Computed values

Crystal, Space group, System, experimental value, Method, Result
Co6O16SeSr4, Fmm2, -, -, r2SCAN, net spin moment 0.00 Bohr magnetons per atom
Co5Fe6Ni, Cmmm, -, -, PBE, first-shell Ni bond distance (max.) 2.474 Å
C5Si5SnTi, Pm, -, -, PBEsol, calculated density 3.764 g/cm^3; mean nearest-neighbour distance 1.902 Å; cell length a 5.317 Å; b lattice parameter 3.081 Å; lattice constant c 9.907 Å; conventional unit cell angle β 94.06 °
As4Ge3, P63, -, -, SevenNet-0 (machine-learned potential), B0 42 GPa
Ba2FeO6Sn, Fm-3m, -, -, PBE, volume 13.8 Å3/atom
Mo2Se3Te, P-6m2, "ordering with P3m1 symmetry, 15% of pairs unlike", -, LDA, volume 20.9 Å3/atom
GaIn3O6, R3, under +1.12% shear between [0001] and [11-20], -, PBE, average electron effective mass 0.15 m₀
CaSb2Zn2, P-3m1, P = 6 GPa, -, PBE, volumetric change -10.27 %
AuCu3-type YIn3, Pm-3m, -, volume 24.33 Å³/atom (diffraction), PBE, volume 25.0 Å3/atom
Fe2Li5Ni5O12, C2, -, -, PBE+U, "calculated Eg sampled on the k-grid (possibly larger than the full-zone gap, set to 0 when less than 0.1 eV) 0.00 eV"
AgYF2I2, R3m, -, -, PBE0, calculated direct band gap 2.546 eV
HfSe8Zr3, P-4m2, -, -, SevenNet-0 (machine-learned potential), volume 23.8 Å3/atom